Computed values

## Hf2Ta3Pt (R-3m)
LDA results
remark: doubtful: it includes the strain energy of another functional's geometry
enthalpy of formation: -0.3 eV atom⁻¹

## WRu2Ni (P4/mmm), -1% uniaxial strain along [001]
HSE results
calculated band gap E_g: 0.0 eV

## AuIn2Sn (I-4m2, no. 119)
HISS+SOC results
calculated band gap E_g: 0.0 eV

## D019 MoIr3, -0.75% (0001) biaxial strain
HSE results
remark: without LO-TO splitting
highest Γ-point phonon frequency: 219 cm-1

## TaRhNi4 (F-43m, no. 216), +0.75% (001) biaxial strain
GGA-PBEsol results
remark: without LO-TO splitting
highest Γ-point phonon frequency: 434 cm-1

## Li4OBrI (I4mm)
TASK results
hole eff. mass (directional harmonic avg.): 2.402 m0

## InSb3P2As2 (Cm), on the lattice of InGa3P2As2
GGA-PBEsol results
average nearest-neighbour interatomic distance: 2.653 Å
average Sb-site bond length (4 nearest neighbors): 2.789 Å

## MnCoPtNi (Pmmm, no. 47), +1.5% (001) biaxial strain
r2SCAN+rVV10 results
magnetic moment per atom: 1.7 Bohr magnetons per atom

## NbW5Ta2 (I4/mmm, no. 139)
r2SCAN+SOC results
volume: 17 Å³/atom

## TaNb3Mo4 (Pmmm, no. 47), +1.6% axial strain along [010] at fixed cross-section
r2SCAN+SOC results
density of electronic states g(E) within roughly 0.2 eV on either side of the Fermi level: 0.605 states/eV per atom
energy difference ΔE with respect to the unstrained lattice: 4.236 meV per atom
tension-positive uniaxial stress: 4.878 GPa

## Sn5Ge4Si (Imm2, no. 44), applied [001]–[100] shear of +0.75%
GGA-PBEsol results
remark: without LO-TO splitting
highest Γ-point phonon frequency: 328 cm-1

## Cu2GeS3 (Imm2), -1.5% uniaxial strain along [010]
r²SCAN results
wavenumber of the lowest-lying optical phonon at the Brillouin zone centre (negative if imaginary): 68.25 cm-1

## Hf4RhIn (P4/mmm, no. 123)
GGA-PBEsol results
bulk modulus B: 131 GPa

## CsLi2Bi (Pmmn)
SevenNet-0 (machine-learned potential) results
bulk modulus B: 12 GPa

## HfZr2S4Se2 (P-3m1, no. 164)
HSE06+D3(BJ) results
calculated band gap E_g: 1.1 eV

## cristobalite-type aluminium orthophosphate (I-4, no. 82), under uniaxial strain of +2.25% in the [100] direction
HSE results
length of lattice vector c: 7.350 Å
calculated density: 2.060 g cm⁻³
min. P–1NN distance: 1.517 Å
strain averaged over the two transverse directions: 0.145 %
lab value: unstrained AlPO4 (trigonal, P3121): density = 2.56 g/cm³ (single crystal, 298 K)

## magnesium gallium sulfide (P-42m, no. 111)
r²SCAN results
volume: 22 Å³/atom
lab value: MgGa2S4 (C2/c): volume = 20.81 Å³/atom (diffraction)

## dimagnesium silicate (Fd-3m, no. 227), +3% (110) biaxial strain
HSE06+BSE results
n(589 nm) with excitonic effects: 1.757
lab value: unstrained Mg2SiO4 (forsterite): refractive index = 1.67 (at 589 nm, single value for birefringent crystal)

## LaY3O8 (Cm, no. 8)
MACE-MPA-0 (machine-learned potential) results
polycrystalline shear wave velocity: 3.083 km/s
elastic Debye temperature θ_D: 427.4 K

## SrZnIn2Sn (I4mm, no. 107)
r2SCAN+rVV10 results
density of electronic states g(E) within roughly 0.2 eV on either side of the Fermi level: 0.238 states/eV per atom

## Sn2Si3C4Ge (R3m), at 3 GPa
HSEsol results
volume: 14 Å³/atom

## YAlO3 (P3m1), -3% biaxial strain in the (0001) plane, other dimensions held
GAM results
energy difference ΔE with respect to the unstrained lattice: 26.53 meV per atom
average in-plane stress (tensile positive): -10.94 GPa

## BaTiN2 (P4/nmm)
HSE results
bulk modulus B: 110 GPa

## Pb2Sn2S3Se (Cm, no. 8)
r2SCANh results
calculated band gap E_g: 0.6 eV

## Mg4GeSn (R-3m, no. 166)
GGA-PBEsol results
Hill-averaged shear modulus G_H: 31.81 GPa
isotropic Young's modulus in the Voigt–Reuss–Hill (VRH) scheme: 78.14 GPa
elastic stiffness constant C11: 86.57 GPa
elastic stiffness constant C12: 30.78 GPa
elastic stiffness constant C13: 25.12 GPa
elastic stiffness constant C33: 96.11 GPa

## NbSi2 (Cmcm), -1.2% biaxial strain in the (001) plane
rSCAN results
calculated band gap E_g: 0.0 eV
lab value: unstrained NbSi2 (P6222): band gap = 0 eV (a metal, no gap)

## Cs2KRbPt2C4 (Cm, no. 8)
HSE12+SOC results
calculated band gap E_g: 1.9 eV

## Ba2Cu2SSe2 (C2/m, no. 12)
HSE results
calculated band gap E_g: 2.0 eV

## MnIr5 (Cmmm)
GGA-PBEsol results
remark: without LO-TO splitting
highest Γ-point phonon frequency: 237 cm-1

## Ni5PtCu4Ga2 (C2/m, no. 12)
MACE-MPA-0 (machine-learned potential) results
bulk modulus B: 164 GPa

## AuInTe4 (C2/m, no. 12), +3% (001) biaxial strain, out-of-plane dimension fixed
HSE results
remark: without LO-TO splitting
highest Γ-point phonon frequency: 185 cm-1

## SnSi2Ge3 (Cm), -1% biaxial strain in the (001) plane
PET-OMAD-S (machine-learned potential) results
wavenumber of the lowest-lying optical phonon at the Brillouin zone centre (negative if imaginary): 62.54 cm-1